In the lab, ZnTe (F-43m) shows an electron mass of 0.13 m_e. At the LDA level, hexagonal ZnTe [P6₃mc] shows an electron band mass of 0.09 mₑ.
At the PBEsol level, chalcopyrite Ga2PAs [I-42d] (remark: doubtful: the result may have an error that comes from the set-up or the analysis) shows a Young's modulus E in the Hill approximation of 117.0 GPa, a stiffness matrix element C11 of 109.4 GPa, a stiffness matrix element C12 of 42.19 GPa and a stiffness matrix element C13 of 48.63 GPa.
According to rev-vdW-DF2, NbGeSb [P4/nmm] has a density of states N(E) averaged over approximately EF ± 0.2 eV of 0.304 states/eV per atom.
At the PET-OMAD-S (machine-learned potential) level, Pb₂CdS₃ (lead cadmium sulfide) [P3̄m1] (remark: without LO-TO splitting) shows a highest Γ-point phonon frequency of 226 cm⁻¹.
When RbF (Fm-3m) is measured, the volume is 22.43 Å³/atom (diffraction). According to PBEsol, rock-salt RbF [Fm3̄m] has a volume of 22.1 A^3/atom.
Experimentally, unstrained Hf (P63/mmc) has a volume of 22.38 Å³/atom (diffraction). At the PBE level, α-Hf (+1% isotropic strain within the (0001) plane) shows a volume of 22.9 A^3/atom.
According to r2SCAN, wurtzite SiGe [P63mc] (-0.8% biaxial strain in the (0001) plane) has a volume of 21.0 A^3/atom.
At the PBE level, BaCaS₂ (barium calcium sulfide) [P4/mmm] shows a volume of 28.9 A^3/atom.